DFT results

compound & theory & elastic stiffness c33 [GPa] & elastic stiffness c44 [GPa] & elastic stiffness c66 [GPa] & experiment \\
\hline
ulexite (NaCaB₅O₆(OH)₆·5H₂O) & revPBE & 40.6 & 12.7 & 10.3 & - \\
PbFCl-type SrClF & HSE & 68.0 & 26.3 & 28.1 & C33 = 76.8 GPa (ultrasonic and Brillouin scattering), C44 = 28.7 GPa (ultrasonic and Brillouin scattering), C66 = 31.5 GPa (ultrasonic and Brillouin scattering) \\